DFT results

[MS0] Ni7 Pd9 (I4/mmm): calculated energy band gap = 0.00 eV
[HSE06] distrontium iridium tetroxide (P4/mmm): calculated energy band gap = 2.11 eV; vs experimental value: Sr2IrO4 (I41/acd): optical gap = 0.3 eV (298 K, approximate value, optical conductivity)
[SOGGA] Nb1 S1 Ti1 (P4/nmm): calculated energy band gap = 0.00 eV
[PBEsol] Cu6SnMoS8 (F-43m), at 8 GPa: calculated energy band gap = 0.67 eV
[PBEsol] Ca1 Sb2 Sc1 (I4/mmm), ε_biax = +3.6% in the (001) plane, all other strains zero: calculated energy band gap = 0.00 eV
[HSE06] Cd2 S1 Te1 (I4̄2d): calculated energy band gap = 1.59 eV
[PBEsol] RbNbS3 (Amm2) (remark: doubtful: the gap is so narrow that the bands may be crossed or inverted): calculated energy band gap = 0.04 eV
[DD-PBE0] S9 Sb2 Si3 (P6₃/m), (0001) in-plane biaxial strain of +1%: calculated energy band gap = 2.89 eV
[SCAN0] stannite CCdTS, ε_[110] = -1%, uniaxial: calculated energy band gap = 2.05 eV; vs experimental value: unstrained Cu2CdSnS4 (stannite, I-42m): band gap = 1.24 eV (300 K, direct, average or recommended value)
[HSE06] Li1 S3 Ta1 (Pnma), (010) in-plane biaxial strain of +2%: calculated energy band gap = 1.50 eV
[HISS+SOC] La4IrRh3Au2 (Cm): calculated energy band gap = 0.00 eV
[LDA] Hg1 Se2 Zn1 (Cm): calculated energy band gap = 0.00 eV
[LDA] VRh3 (Pm-3m), +2.4% biaxial strain in the (111) plane, other dimensions held: calculated energy band gap = 0.00 eV
[HSE06] cotunnite (lead(II) chloride): calculated energy band gap = 4.87 eV; vs experimental value: band gap = 4.86 eV (probably a direct gap, at an unstated temperature, from optical spectra, on microcrystals embedded in NaCl)
[r2SCAN+D3(BJ)] C₁₄H₁₄N₄S₆ (P1̄): calculated energy band gap = 0.46 eV
[HSE06] Mo2 Si1 Ta1 W2 (I4/mmm): calculated energy band gap = 0.00 eV
[r2SCAN] SZO (R3c), in the unit cell of SrTiO₃ (remark: doubtful): calculated energy band gap = 4.71 eV
[PBEsol] Y3Co2Sn3 (C2/m), -2.25% biaxial strain in the (001) plane, other dimensions held: calculated energy band gap = 0.00 eV
[TPSSh] Bi2 O6 Sr1 Ti1 (R3): calculated energy band gap = 3.76 eV
[GW (G0W0 from HSE06)] Ca2 Cd1 Mg1 P4 Sr2 (Cm), +2% axial strain along [100] at fixed cross-section: calculated energy band gap = 2.24 eV
[r2SCAN] Ti3Mo2C2N3 (R3m), at 16 GPa: calculated energy band gap = 0.00 eV
[vdW-DF2] Ir3 Sc4 (R3̄m): calculated energy band gap = 0.00 eV
[HSE06] SnTe2 (P63mc): calculated energy band gap = 0.00 eV
[LDA] magnesium pyrovanadate (P1̄), ε_[010] = -1%, uniaxial: calculated energy band gap = 2.87 eV
[HSE12s] Ge2 S3 Te1, isolated sheet, biaxial in-plane strain ε = +1.6%: calculated energy band gap = 0.00 eV
[MVS] As2 Bi1 Ga1 Se2 Te4 (Pm): calculated energy band gap = 0.38 eV
[r2SCAN] Al5 Co1 (P4/mmm), in the unit cell of AgAl₅: calculated energy band gap = 0.00 eV
[PBEsol] Ba1 O6 Ru1 Ti1 (P312): calculated energy band gap = 0.00 eV
[HSE06+D3(BJ)] C6Cl3F3 (C2/c): calculated energy band gap = 4.77 eV
[PBEsol] Zn4SSe3 (Pc): calculated energy band gap = 1.41 eV
[HSE06] Te1 Ti2 (Cmcm): calculated energy band gap = 0.00 eV
[LDA] CrRh2S4 (Fd-3m): calculated energy band gap = 0.00 eV